tetragonal molybdenum digermanide, point defect Pb_Mo, (001)-oriented, in-plane biaxial strain of +1%, 1 of 9 sites doped by SCAN (remark: doubtful: it includes the strain energy of another functional's geometry) -> substitution energy 5.48 eV
trigonal gallium monoarsenide in P3̄m1, trigonal, point defect V_Ga (q = 0), in the arsenic-rich limit, using a cell of 36 atoms by MACE-MPA-0 (machine-learned potential) -> formation energy 1.11 eV
monoclinic ordered W₀.₇₅Mo₀.₂₅Se₁.₇₅Te₀.₂₅ in Cm, monoclinic by rVV10 -> lattice constant a 27.36 Å, lattice constant b 3.384 Å, lattice constant c 5.852 Å
rock-salt CsCl in Fm-3m by PBEsol -> volume 40.8 Å³/atom; vs experiment: volume 43.24 Å³/atom (diffraction)
(001)-oriented orthorhombic PtTiSi surface in Pnma, orthorhombic, 7.3 Å thick film by PBEsol -> surface energy 2.52 J/m2
monoclinic NbTaO₅ in Pm, monoclinic by PBEsol -> lattice constant a 3.832 Å, lattice constant b 3.847 Å, lattice constant c 6.763 Å, density 6.128 g/cm³, mean distance to the nearest neighbour 1.920 Å, mean distance from Ta to its 6 nearest neighbours 1.979 Å
(112̄0)-oriented hexagonal europium digermanide surface in P6/mmm, hexagonal, 8.8 Å thick film by PBE -> mean distance to the nearest neighbour 2.756 Å, distance between the film's outermost nuclei 6.639 Å, shortest distance between two atoms 2.519 Å
roquesite (copper indium disulfide), (110) surface plane, 7.9 Å thick film by r²SCAN -> ionization energy 5.22 eV; vs experiment: CuInS2 (I-42d): ionisation energy 5.05 eV
(112̄0)-oriented rhombohedral ordered AlP₀.₅As₀.₅ surface in R3m, rhombohedral, 9.9 Å thick film by PBE0@PBE -> calculated smallest direct gap 2.579 eV
rhombohedral BiSnSbTe₄ in R3m, rhombohedral by LDA (remark: doubtful: it includes the strain energy of another functional's geometry) -> formation energy -0.21 eV/atom
2H-TaS2 in P63/mmc, sheet, 1 layer by WC -> density of states within about 0.2 eV of the Fermi level 0.744 states/eV per atom
rhombohedral AgNi₃Al₄ in R3̄m, rhombohedral by r²SCAN -> density of states within about 0.4 eV of the Fermi level 0.412 states/eV per atom
gallium mononitride, (101̄0) thin film, ~8 Å thick, outermost Ga replaced by In by PBEsol -> ionization energy 4.81 eV
orthorhombic barium nickel tetrafluoride in Cmc2₁, orthorhombic by PBE -> volume 15.4 Å³/atom; vs experiment: volume 14.59 Å³/atom (296 K, diffraction)
PdNiGeSi in Pmm2, (110) surface, 9.3 Å film by PBEsol -> mean distance to the nearest neighbour 2.396 Å, distance between the film's outermost nuclei 7.200 Å, shortest distance between two atoms 2.335 Å
rhombohedral TiPS₃ in R3̄, rhombohedral, ultrathin sheet, 3 layers thick by optB86b-vdW (remark: doubtful: it includes the strain energy of another functional's geometry) -> cleavage energy 0.37 J/m2
IrO2, neutral Ir vacancy in a sheet, 36-atom cell by r²SCAN -> height between the outermost atoms 2.076 Å, mean outward shift of the defect site's first shell of neighbours 0.367 Å, largest shift of a host atom 0.369 Å
cubic yttrium platinum bismuth in F4̄3m, cubic by HSE03 -> calculated gap between filled and empty levels 0.000 eV
monoclinic ordered Sn₀.₂₅Ge₀.₅Si₀.₂₅O₂ in P2, monoclinic by LDA -> mean electron effective mass 0.21 m_e
hexagonal PbTaSe₂ in P6̄m2, hexagonal by PBE -> density of states within about 0.2 eV of the Fermi level 0.440 states/eV per atom, mean Fermi velocity 4.960 10⁵ m/s
trigonal Hg₃Cd₃S₂Se₄ in P3m1, trigonal by PBEsol -> bulk modulus 54 GPa
SnGeSiN4 in Cc, neutral N vacancy (site 1 of 4), 28-atom cell by PBEsol -> net spin moment of the cell 0.999 μB, largest spin moment on one atom 0.147 μB
Ba4SO3 in Pm-3m by MACE-MPA-0 (machine-learned potential) -> volume 25.3 Å³/atom
monoclinic ReWS₃Te in P2₁/m, monoclinic, ultrathin sheet, 2 layers thick by r²SCAN+rVV10 -> density of states within about 0.2 eV of the Fermi level 0.416 states/eV per atom
(001)-oriented monoclinic AlMnCrSb surface in P2₁, monoclinic, 5.0 Å thick film by optB88-vdW -> density of states within about 0.2 eV of the Fermi level 0.883 states/eV per atom, spin polarisation near the Fermi level -17.87 %, largest spin moment on one atom 3.713 μB
trigonal B₂AsSb in P3m1, trigonal by PBE -> lattice constant a 3.552 Å, lattice constant c 5.880 Å, density 5.641 g/cm³, mean distance to the nearest neighbour 2.137 Å, shortest distance between two atoms 2.090 Å
(112̄0)-oriented rhombohedral ordered In₀.₄Ga₀.₂Al₀.₄As surface in R3m, rhombohedral, 8.3 Å thick film by PBEsol -> electron affinity 4.09 eV
orthorhombic titanium monosilicide in Cmmm, orthorhombic by vdW-DF-cx (remark: doubtful: it includes the strain energy of another functional's geometry) -> formation energy -0.59 eV/atom; vs experiment: TiSi (Pnma): formation enthalpy -39.2 kcal/mol (298 K)
hexagonal MoNbS₂Se₂ in P6̄m2, hexagonal, point defect Sb_Nb, 1 of 4 replaced by rev-vdW-DF2 (remark: doubtful: it includes the strain energy of another functional's geometry) -> substitution energy 4.67 eV
orthorhombic ordered Si₀.₅Ge₀.₅ in Pmma, orthorhombic, point defect V_Si (q = 0), 32-atom supercell under +3% (010) biaxial strain ({110} of the parent cubic lattice) by PBEsol -> mean outward shift of the defect site's first shell of neighbours -0.093 Å, largest shift of a host atom 0.328 Å
wurtzite HgS in P63mc by PET-MAD-S 1.6 (machine-learned potential) -> volume 26.2 Å³/atom; vs experiment: HgS (F-43m): volume 25.05 Å³/atom (diffraction)
ordered Sb₂S₁.₅Te₁.₅, point defect Ge_Sb (next to 1 S) in a sheet, 1 of 8 replaced by PBE (remark: doubtful) -> work function 5.77 eV